Computed values

InAu2Sb3 (indium gold antimonide) (space group P3m1, #156) was studied in PBEsol, where its density of states within about 0.2 eV of the Fermi level equals 0.563 states/eV per atom.
Within vdW-DF-cx, B2 SnSb is found to have a density of states within about 0.2 eV of the Fermi level of 0.595 states/eV per atom and an energy relative to the P6/mmm structure of 25.96 meV/atom.
Within r²SCAN, intermetallic AgCuPdSn (space group F-43m, #216) (lattice fixed to that of AgCuNiSn) is found to have a density of states within about 0.2 eV of the Fermi level of 0.275 states/eV per atom and a mean Fermi velocity of 11.98 10⁵ m/s.
A nanosheet of NbSSe (+4.5% in-plane uniaxial strain perpendicular to the shortest lattice vector, other dimensions fixed) was studied in PBEsol, where its density of states within about 0.2 eV of the Fermi level equals 0.934 states/eV per atom, its energy relative to the unstrained cell equals 19.11 meV/atom and its uniaxial stress, positive in tension equals 4.191 N/m.
Within optB88-vdW, TiNbAlC (titanium niobium aluminum carbide) (space group P-6m2, #187) (ε_biax = +1% in the (0001) plane) is found to have a density of states within about 0.2 eV of the Fermi level of 0.364 states/eV per atom, an energy relative to the unstrained cell of 2.840 meV/atom and a mean in-plane stress, positive in tension of 3.130 GPa.
Within WC, alpha-Zr (space group P6_3/mmc, #194) ([0001]–[1-100] shear strain: +2.25%) is found to have a density of states within about 0.2 eV of the Fermi level of 1.044 states/eV per atom and a mean Fermi velocity of 3.176 10⁵ m/s.
WPtGe (tungsten platinum germanide) (space group P-62m, #189) was studied in LDA, where its density of states within about 0.2 eV of the Fermi level equals 0.698 states/eV per atom.
Within r²SCAN, intermetallic Co3Fe (space group Pm-3m, #221) is found to have a density of states within about 0.2 eV of the Fermi level of 0.586 states/eV per atom, a mean Fermi velocity of 4.740 10⁵ m/s, a spin polarisation near the Fermi level of -57.84 % and a largest spin moment on one atom of 2.873 μB.
Mg2PbP2 (magnesium lead phosphide) (space group P-4m2, #115) was studied in SCAN, where its density of states within about 0.2 eV of the Fermi level equals 0.340 states/eV per atom.
La2TiMnO6 (lanthanum titanium manganese oxide) (space group P4/mmm, #123) was studied in PBE, where its density of states within about 0.2 eV of the Fermi level equals 0.322 states/eV per atom, its spin polarisation near the Fermi level equals -36.74 % and its largest spin moment on one atom equals 2.981 μB.
WReO6 (tungsten rhenium oxide) (space group P4/mmm, #123) (at a pressure of 7.5 GPa) was studied in PBE, where its density of states within about 0.2 eV of the Fermi level equals 0.162 states/eV per atom.
TaNbN2 (space group P-3m1) was studied in PBEsol, where its density of states within about 0.2 eV of the Fermi level equals 0.210 states/eV per atom.
Within revPBE, CrTaN2 (chromium tantalum nitride) (space group R-3m, #166) is found to have a density of states within about 0.2 eV of the Fermi level of 0.499 states/eV per atom, a mean Fermi velocity of 5.119 10⁵ m/s, a spin polarisation near the Fermi level of 5.86 % and a largest spin moment on one atom of 1.839 μB.
CoPdF4 (cobalt palladium fluoride) (space group Cmmm, #65) (ε_biax = +1.5% in the (001) plane) was studied in PBE (remark: doubtful), where its density of states within about 0.2 eV of the Fermi level equals 0.521 states/eV per atom, its spin polarisation near the Fermi level equals -21.16 % and its energy relative to the unstrained cell equals -22.58 meV/atom.
Within PBE+D3, intermetallic Ag6ZnSn (space group Pmm2, #25) is found to have a density of states within about 0.2 eV of the Fermi level of 0.331 states/eV per atom.
NaCrN2 (sodium chromium nitride) (space group I-42d, #122) (ε_biax = -0.8% in the (001) plane) was studied in PBE, where its density of states within about 0.2 eV of the Fermi level equals 0.391 states/eV per atom, its spin polarisation near the Fermi level equals 50.12 %, its largest spin moment on one atom equals 1.044 μB, its energy relative to the unstrained cell equals 0.602 meV/atom and its mean in-plane stress, positive in tension equals -0.753 GPa.
Ta (space group Im-3m) was studied in r²SCAN+rVV10, where its density of states within about 0.2 eV of the Fermi level equals 1.246 states/eV per atom and its mean Fermi velocity equals 6.221 10⁵ m/s.
ThPt2Si2 (thorium platinum silicide) (space group P4/nmm, #129) (ε_biax = -3% in the (001) plane) was studied in PBEsol, where its density of states within about 0.2 eV of the Fermi level equals 0.380 states/eV per atom, its energy relative to the unstrained cell equals 22.27 meV/atom and its mean in-plane stress, positive in tension equals -5.694 GPa.
ReMoS2Se2 (space group Cm, #8) ((100) biaxial strain, ε∥ = +3%, ε⊥ = 0) was studied in PBE+D3(BJ), where its density of states within about 0.2 eV of the Fermi level equals 0.518 states/eV per atom, its energy relative to the unstrained cell equals 18.48 meV/atom and its mean in-plane stress, positive in tension equals 5.182 GPa.
Within PBEsol, intermetallic Sr2Zn4TlIn (space group R-3m, #166) is found to have a density of states within about 0.2 eV of the Fermi level of 0.347 states/eV per atom.
Within PBEsol, MoSnS4 (molybdenum tin sulfide) (space group Cmmm, #65) is found to have a density of states within about 0.2 eV of the Fermi level of 0.514 states/eV per atom.
Within r²SCAN, intermetallic MnFePt6 (space group P4/mmm, #123) is found to have a density of states within about 0.2 eV of the Fermi level of 0.632 states/eV per atom, a spin polarisation near the Fermi level of 6.54 % and a largest spin moment on one atom of 4.085 μB.
TaWMoP3 (space group P3m1) was studied in PBE, where its density of states within about 0.2 eV of the Fermi level equals 0.444 states/eV per atom.
LaTiFe4Si4 (lanthanum titanium iron silicide) (space group C2/m, #12) was studied in r²SCAN+rVV10, where its density of states within about 0.2 eV of the Fermi level equals 0.725 states/eV per atom, its spin polarisation near the Fermi level equals -36.72 % and its largest spin moment on one atom equals 1.001 μB.
Within WC, intermetallic Ru3Pt (space group Pmm2, #25) ([010] axis strained uniaxially by +0.8%) is found to have a density of states within about 0.2 eV of the Fermi level of 1.088 states/eV per atom and a mean Fermi velocity of 3.888 10⁵ m/s.
La2Co2I (lanthanum cobalt iodide) (space group P-6m2, #187) was studied in PBEsol, where its density of states within about 0.2 eV of the Fermi level equals 0.797 states/eV per atom.
NbP (niobium phosphide) (space group P-6m2, #187) (lattice fixed to that of MoP) was studied in revPBE, where its density of states within about 0.2 eV of the Fermi level equals 0.290 states/eV per atom and its mean Fermi velocity equals 3.676 10⁵ m/s.
CuInO2 (copper indium oxide) (space group R3m, #160) ([11-20] axis strained uniaxially by -0.75%) was studied in PBEsol, where its density of states within about 0.2 eV of the Fermi level equals 0.384 states/eV per atom and its mean Fermi velocity equals 1.760 10⁵ m/s.
Within SCAN, PdSe (palladium selenide) (space group F-43m, #216) is found to have a density of states within about 0.2 eV of the Fermi level of 0.841 states/eV per atom and a mean Fermi velocity of 6.677 10⁵ m/s.
intermetallic Ta3NbAl4 (space group I4/mmm, #139) was studied in PBEsol, where its density of states within about 0.2 eV of the Fermi level equals 0.390 states/eV per atom.
Ni2GeSi (space group Pmn2_1, #31) (ε_biax = +1% in the (001) plane) was studied in PBEsol, where its density of states within about 0.2 eV of the Fermi level equals 0.275 states/eV per atom and its mean in-plane stress, positive in tension equals 2.483 GPa.
Within PBE, fcc Pd is found to have a density of states within about 0.2 eV of the Fermi level of 2.241 states/eV per atom, a mean Fermi velocity of 2.799 10⁵ m/s, a shear modulus (Hill average) of 43.11 GPa, a Young's modulus (Hill average) of 119.3 GPa, an elastic constant C11 of 202.5 GPa and an elastic constant C12 of 154.3 GPa. In the lab, Pd (Fm-3m) shows a shear modulus of 50 GPa, a Young's modulus of 112 GPa (fcc, 298 K), a C11 of 222.13 GPa (single crystal, 293 K, ultrasonic) and a C12 of 176 GPa (single crystal, 300 K).